First-principles data

Li2AuTaSe2S2 [Fmm2, orthorhombic], with the lattice vectors of Li2AgTaSe2S2
functional: DFT (r2SCAN)
electron effective mass: 0.39 m_e

La2Ru4GeSb3 [P-4m2, tetragonal], with the lattice vectors of La2Ni4GeSb3
functional: hybrid DFT (HSE06)
computed E_gap: 0.00 eV

UGe3 [Pm-3m]
functional: DFT (PBEsol)
cell length a: 4.140 angstrom
mass density: 10.67 g/cm³
avg. NN distance rNN: 2.928 angstrom
experiment: a = 4.205 Å (ordered Cu3Au type), density 10.245 g/cm³ (Cu3Au type, X-ray)

HfTiPd2Ni2Al2 [Pmn21], +1% biaxial strain in the (001) plane
functional: PET-MAD-S 1.6 (machine-learned potential)
average volume per atom: 14.6 Å³/atom

BaAgZn6 [P4/mmm, tetragonal]
functional: PET-OMat-S (machine-learned potential)
ΔHf: -0.10 eV atom⁻¹

RuCu2 [P-3m1, trigonal]
functional: hybrid DFT (HSE06)
D(E) averaged from about 0.2 eV below to about 0.2 eV above EF: 0.477 states/eV per atom
mean magnitude of the group velocity on the Fermi surface: 7.021 10⁵ m/s

CuAgAl2S2Te2 [C2, monoclinic], P1 chemical order, 50% hetero-pairs
functional: DFT (r2SCAN)
average volume per atom: 23.9 Å³/atom

2H-TaTe2
functional: optB88-vdW
D(E) averaged from about 0.2 eV below to about 0.2 eV above EF: 0.992 states/eV per atom
energy relative to the 1T phase: -1.95 meV atom⁻¹

AlGaN2 [P3m1], P3m1 order with 50% unlike pairs
functional: DFT (r2SCAN)
average volume per atom: 10.9 Å³/atom

ordered Ga0.25In0.75N [Imm2, orthorhombic]
functional: DFT (r2SCAN)
mass density: 6.973 g/cm³
avg. NN distance rNN: 2.069 angstrom
cell length a: 3.635 angstrom
lattice constant b: 9.690 angstrom
c: 6.359 angstrom
avg. NN distance at the In site (5 neighbors): 2.252 angstrom

ScRhPb [Pnma]
functional: DFT (LDA)
D(E) averaged from about 0.4 eV below to about 0.4 eV above EF: 0.557 states/eV per atom

Rb2AgTlF6 [C2/m, monoclinic], -2% uniaxial strain parallel to [100]
functional: hybrid DFT (HSE06)
average volume per atom: 18.7 Å³/atom

C4H10N2O2 [Pnma, orthorhombic], (100) plane strained biaxially by +1.6%, remaining dimensions unchanged
functional: revPBE0
computed E_gap: 6.94 eV

GaAl6NAs6 [Cm, monoclinic]
functional: DFT (r2SCAN)
mass density: 4.013 g/cm³
avg. NN distance rNN: 2.299 angstrom
cell length a: 16.72 angstrom
lattice constant b: 3.891 angstrom
c: 9.500 angstrom
angle between the a and c axes of the conventional cell: 111.4 deg

Ga2SiSe [I-42d, tetragonal], sheared by +3% between the [100] and [001] axes
functional: hybrid DFT (HSE06)
computed E_gap: 1.62 eV

InTe, 2D sheet
functional: HSE06@PBE
valence band maximum below the vacuum level: 5.76 eV

K2LiSb [Cmcm, orthorhombic]
functional: DFT (PBEsol)
ΔHf: -0.47 eV atom⁻¹

MgLu2HfO6 [R3]
functional: HSE06+BSE
spectral reflectance at 589 nm: 11.89 %
refractive index n (λ = 589 nm): 2.052

GeSi2 [P-3m1]
functional: PET-OMat-S (machine-learned potential)
ΔHf: 0.02 eV atom⁻¹

L12 CoPt3, (110) plane strained biaxially by +2%, remaining dimensions unchanged
functional: PBEsol+DMFT
computed E_gap: 0.00 eV

Ga3AlAsBi3 [Pmm2, orthorhombic]
functional: DFT (LDA)
ΔHf: -0.06 eV atom⁻¹

CoPt6Sn [P4/mmm, tetragonal], (001) biaxial strain, ε = +2%
functional: DFT (r2SCAN)
average volume per atom: 15.7 Å³/atom

D03 Mn3Ga
functional: DFT (r2SCAN)
D(E) averaged from about 0.2 eV below to about 0.2 eV above EF: 0.591 states/eV per atom
mean magnitude of the group velocity on the Fermi surface: 4.002 10⁵ m/s
DOS spin polarization near EF: -8.99 %
highest spin moment of any atom: 3.877 μB
experiment: Mn3Ga (I4/mmm): ordered moment 2 μB (powder, for Mn, neutron diffraction)

SrBi2TiO6 [R3, rhombohedral], at 12 GPa
functional: TPSSh
computed minimum direct band gap: 3.662 eV

Ta4V [I4/m]
functional: DFT (r2SCAN)
D(E) averaged from about 0.2 eV below to about 0.2 eV above EF: 1.382 states/eV per atom

ScAgCr2O8 [I-4m2], at 4 GPa
functional: MACE-MPA-0 (machine-learned potential)
average volume per atom: 12.5 Å³/atom

InZr3Bi5 [P6/mmm, hexagonal]
functional: hybrid DFT (HSE06)
remark: doubtful
D(E) averaged from about 0.2 eV below to about 0.2 eV above EF: 0.454 states/eV per atom

hexagonal CdTe, sheared by +2.4% between the [11-20] and [1-100] axes
functional: rSCAN
harmonic average of the effective mass of holes over crystal directions: 0.243 m_e
ΔE vs. the undeformed cell: 0.827 meV atom⁻¹
τ_shear: 0.318 GPa
experiment: unstrained CdTe (zincblende, F-43m): hole mass 0.63 m_e (300 K)

BaLaFe2O5 [P4/mmm, tetragonal], ferromagnetic order
functional: DFT (r2SCAN)
magnetization M: 0.94 μB per atom

ordered Hf0.5Ti0.5MoO5 [P-1, triclinic], with the lattice vectors of HfZrMo2O10
functional: hybrid DFT (HSE06)
computed minimum direct band gap: 3.703 eV

ordered MoS0.5Se1.5 [Pmm2, orthorhombic]
functional: HSE06+D3(BJ)
remark: doubtful: it includes the strain energy of another functional's geometry
ΔHf: -0.76 eV atom⁻¹

La2Ni3ZnSb4 [P-4m2, tetragonal]
functional: DFT (r2SCAN)
average volume per atom: 21.0 Å³/atom